DFT results

## Ta₂Ag (space group P3̄m1)
EAM (force field) results
remark: doubtful: it relaxed to a cell whose proportions differ from the given one's by over 8%
polycrystalline shear modulus in the Voigt-Reuss-Hill approximation: 49.61 GPa
aggregate Young's modulus Y (VRH): 135.1 GPa
C11: 240.3 GPa
C12: 122.2 GPa
C13: 111.3 GPa
C33: 296.4 GPa

## LiIr (space group P6̄m2)
vdW-DF-cx results
E_f: -0.14 eV/atom

## GaInBP₃ (space group P3m1)
PBEsol results
bulk modulus B0: 87 GPa

## GaAlO₃ (space group R3m), under biaxial strain of +0.5% in the (0001) plane
PBE+D3(BJ) results
hole effective mass mh* harmonically averaged over directions: 0.787 mₑ
polycrystalline shear modulus in the Voigt-Reuss-Hill approximation: 43.58 GPa
aggregate Young's modulus Y (VRH): 114.8 GPa
C11: 282.4 GPa
C12: 160.5 GPa

## L12 LaPd3 (space group Pm-3m)
rev-vdW-DF2 results
average volume per atom: 18.5 Å3/atom
measured: volume = 18.89 Å³/atom (diffraction)

## fcc Zr
EAM (force field) results
bulk modulus B0: 91 GPa
measured: Zr (hcp, P63/mmc): bulk modulus = 89.8 GPa (polycrystal, 298 K)

## LiAu₂Al (space group Fm3̄m)
PET-OMAD-S (machine-learned potential) results
average volume per atom: 14.9 Å3/atom

## LaCu₂Si₂ (space group I4/mmm)
PBEsol results
basal-plane resistivity due to electron-phonon scattering at 300 K: 12.03 μΩ·cm
ρc (phonon-limited, 300 K): 11.58 μΩ·cm
electron-phonon coupling strength λ: 0.249
conduction-electron mean free path at 300 K: 13.92 nm

## Mg₂TiSnO₆ (space group R3)
PET-OMAD-S (machine-learned potential) results
S-wave velocity of the polycrystalline material: 4.021 km s⁻¹
θD from the mean sound velocity: 604.1 K

## cubic Rb₃Sb
PET-OMAD-S (machine-learned potential) results
average volume per atom: 41.9 Å3/atom

## LiISe₃ (space group P6₃)
PBEsol+D3 results
remark: without LO-TO splitting
highest phonon wavenumber at q = 0 (without LO–TO splitting): 523 cm-1

## rock-salt NaCl (space group Fm-3m)
WC results
electron band mass: 0.39 mₑ